Simulation summary

- WMoRu5Rh (space group Amm2): HISS+SOC average DOS within approximately ±0.2 eV of the Fermi level 0.521 states/eV per atom
- ZrGeO4 (space group I41/a): PET-OMAD-S (machine-learned potential) volume 10 Å3/atom; vs lab value: volume = 10.41 Å³/atom (diffraction)